{"formula": "AgAlO2", "sg": "Pna21", "case": "+1% biaxial strain in the (001) plane", "xc": "HSE06", "theoretical min. direct gap [eV]": 2.651, "median photon energy hν for optical transitions [eV]": 9.982}
{"formula": "MnCoGe", "sg": "Pnma", "xc": "SOGGA", "magnetic moment [Bohr magnetons per atom]": 1.21, "lab value": "saturation moment per atom = 1.38 μB (TiNiSi type, approximate)"}
{"formula": "Al8C2S7O", "sg": "Cm, No. 8", "case": "+1.5% biaxial strain in the (010) plane, other dimensions held", "xc": "MS-PBEl", "remark": "doubtful", "directionally averaged hole effective mass (harmonic mean) [m_e]": 0.918}
{"formula": "VRuPd2", "sg": "P4/mmm, No. 123", "xc": "HSE06", "mean density of states in a window of roughly ±0.2 eV centred on E_F [states/eV per atom]": 0.554, "Fermi velocity averaged over the Fermi surface [10⁵ m/s]": 4.863}
{"formula": "Rb2CuAgHfTe4", "sg": "C222, No. 21", "case": "at 3 GPa", "xc": "HSE06", "theoretical min. direct gap [eV]": 2.276}
{"formula": "CoOF", "sg": "P41212, No. 92", "xc": "HSE06", "remark": "not the ground state", "largest atomic spin magnetic moment [μB]": 1.821}
{"formula": "TaPd6Al", "sg": "P4/mmm", "case": "-1% uniaxial strain along [001]", "xc": "PET-OMat-S (machine-learned potential)", "strain-induced change in total energy [meV per atom]": 0.697, "uniaxial stress (tension positive) [GPa]": -1.423}
{"formula": "Ba2Ca2Hg2AsPBi2", "sg": "Cm, No. 8", "xc": "PBEsol", "E_form [eV atom⁻¹]": -0.83}
{"formula": "PbHgS2", "sg": "P4/mmm, No. 123", "case": "on the lattice of PbCdS2", "xc": "r²SCAN+SOC", "theoretical bandgap [eV]": 0.00}
{"formula": "HfTiVTe6", "sg": "P3m1", "case": "-0.8% biaxial strain in the (0001) plane", "xc": "rev-vdW-DF2", "magnetic moment [Bohr magnetons per atom]": 0.13}
{"formula": "CoRhAl", "sg": "F-43m, No. 216", "case": "on the lattice of CoCuAl", "xc": "PBEsol", "magnetic moment [Bohr magnetons per atom]": 0.62}
{"formula": "In2AsPS6", "sg": "Pmmn", "xc": "PET-OMAD-S (machine-learned potential)", "highest phonon frequency at q = 0 for the cell used in the calculation [cm⁻¹]": 609.1, "total-energy difference E − E(ordered Imm2) [meV per atom]": 0.683}
{"formula": "TiIn2AlO6", "sg": "R3, No. 146", "case": "-1% biaxial strain in the (0001) plane", "xc": "r²SCAN", "magnetic moment [Bohr magnetons per atom]": 0.09}
{"formula": "NaCl-type InAs", "xc": "r²SCAN", "remark": "without LO-TO splitting", "top zone-centre optical mode [cm⁻¹]": 112, "lab value": "InAs (F-43m): highest zone-centre phonon = 221.8 cm⁻¹ (polycrystal, 295 K, micro-Raman)"}
{"formula": "Cu3Sn", "sg": "P63/mmc", "xc": "SG4", "E_form [eV atom⁻¹]": -0.07, "lab value": "Cu3Sn (phase not stated): formation enthalpy = -30.1 kJ/mol"}
{"formula": "Fe5Ni4Si3", "sg": "Imm2, No. 44", "case": "Imm2 order with 83% unlike pairs", "xc": "r²SCAN", "remark": "doubtful: it includes the strain energy of another functional's geometry", "total energy with respect to the Imm2 configuration with 67% unlike-atom pairs [meV per atom]": 165.4}